According to r2SCAN, Cu₂Ga₂Te₃Se (C2, #5) has a cell volume per atom of 25.9 Å³/atom.
At the HSE06 level, Pb₃Te₂Br₂ (R-3m, #166) shows a calculated electronic band gap of 1.73 eV.
According to r2SCAN, Hg₁₅Cd₁₆NiO₁₆Se₁₆ (P1, #1) (remark: the magnetic order is undecided) has a net spin moment of 0.03 μB/atom.
According to r2SCAN, DyHfF7 (P21) (remark: 4f moments left out) has a net spin moment of 0.00 μB/atom.
At the PBEsol level, a (3 1 0) slab of TiVC (I-42d, #122) shows a surface energy σ of 2.83 J/m2.
At the HSE06 level, CsLiZn₃O₄ (Cm, #8) shows a ΔH_f of -1.50 eV per atom.
According to the study of adsorption in HSE06 (starting from r2SCAN's structures), a (0 0 1) slab of Nb₅W₃ (Cmmm, #65) (remark: on one of two sides that nearly tie) has a ΔE_N* (HSE06) of -1.95 eV, a ΔE_O* (HSE06) of -2.27 eV and a nitrogen adsorption energy minus oxygen adsorption energy with the HSE06 hybrid functional of 0.326 eV.
According to r2SCAN, Zr₂Be₂Zn (Cmmm, #65) has a calculated electronic band gap of 0.00 eV.
At the r2SCAN level, FeW₂₃N₄₈ (C222, #21) shows a net spin moment of 0.00 μB/atom.
At the r2SCAN level, a neutral N vacancy defect in ZnAl₂GeN₄ (Pmn2₁, #31) (N-rich conditions) shows a formation enthalpy of 4.79 eV.
According to rev-vdW-DF2, PtGa₈Ge₃Br₃₂ (C2/m, #12) has a net spin moment of 0.00 μB/atom.
At the r2SCAN level, Ba₃InN (C2/m, #12) shows a cell volume per atom of 36.3 Å³/atom.
According to r2SCAN, Cu₂MgIn₂S₅ (Cm, #8) has a cell volume per atom of 21.5 Å³/atom.
According to r2SCAN+U, Ba7W16AsO48 (P1) (remark: the magnetic order is undecided) has a maximum local magnetic moment of 0.46 μ_B, a μ_0M_s of 0.18 T and an energetic preference for ferromagnetism over the lowest-lying alternative ordering of 0.0 meV per magnetic atom.
In experiments on FeSO4 (Pnma), the volume is 11.81 Å³/atom (293 K, diffraction). According to r2SCAN+U, alpha-FeSO4 (Cmcm) has a cell volume per atom of 11.6 Å³/atom.
According to r2SCAN+D4, 3R-MoS₂ has a net spin moment of 0.00 μB/atom.
According to HSE06, Ba₇Sr₈TaO₄(O₂)₁₄ (P1, #1) has a calculated minimum vertical gap between the valence and conduction bands of 1.46 eV.
According to r2SCAN+rVV10, Sc₃SeS₂ (Immm, #71) has an elongation ratio of the Wulff shape of 1, an equilibrium morphology flatness of 1.03, a weighted surface energy γ̄ (Wulff shape) of 0.699 J/m2, a 5 nm particle formation energy of -1.919 eV per atom and a particle sphericity from the Wulff construction of 0.81.
At the r2SCAN level, La6NbO12 (R-3) shows a cell volume per atom of 16.1 Å³/atom.
At the r2SCAN level, MgHg2Te3 (Cc) shows an energy cost of the most favourable interchange of two atoms of different species of -0.03 eV.
At the r2SCAN level, a dilute Sb impurity in PtB (R-3m, #166) shows an enthalpy of solution of Sb substituting for B of 2.62 eV, a heat of solution of antimony on the boron sublattice at the solubility limit of 3.20 eV, a volume change per Sb atom substituting for B of 16.4 Å3 and a solute–vacancy binding energy of Sb substituting for B of 1.05 eV.
At the RPA, on RPBE's structures level, a (0 1 0) slab of Sc₂GeP (Cmcm, #63) (sites: 1) shows an oxygen adsorption energy in the random phase approximation of -1.61 eV, a sulfur adsorption energy in the random phase approximation of -1.93 eV and a RPA adsorption energy of O relative to that of S of 0.32 eV.
According to r2SCAN, the (211) surface of Ba2InNbO6 (Fm-3m) has a surface energy σ of 1.31 J/m2.
At the r2SCAN level, Pb₅Cu₁₀Hg₃Zn₂S₂₀ (C2, #5) shows a K_0 of 67 GPa.
According to PBEsol, BaLaO (P4/nmm, #129) has a K_0 of 20 GPa.
According to r2SCAN, Zr₂NbSi₂ (P4/mbm, #127) has a net spin moment of 0.00 μB/atom.
According to r2SCAN, TlNbTeO6 (Ima2) has a crystal density of 6.30 g/cc, a signed distance to the hull of all other phases (positive above) of -58 meV/atom and a cohesive energy of the solid of 4.90 eV per atom.
According to r2SCAN+rVV10, the (110) surface of Ag2In2SeS3 (C2) has a surface energy σ of 0.52 J/m2.
At the r2SCAN level, Pd₅InSi (P4/mmm, #123) shows a net spin moment of 0.00 μB/atom.
At the r2SCAN level, La₂PTe (R-3m, #166) shows a cell volume per atom of 30.9 Å³/atom.
At the r2SCAN level, interstitial O in Ba2CoO4 (P21/c) shows a single-atom oxygen binding energy in the host of -0.70 eV, a relaxation volume Ω_rel of an interstitial oxygen atom of 15.2 Å3, a ΔM_tot of the cell on adding one O atom of 0.00 μ_B and a magnitude of the volume change on inserting one O atom of 15.25 Å3.
At the r2SCAN level, a (1 0 2) slab of Pt₂Cu (Pnma, #62) shows an E_ad (intact H₂S, r2SCAN) of -0.92 eV.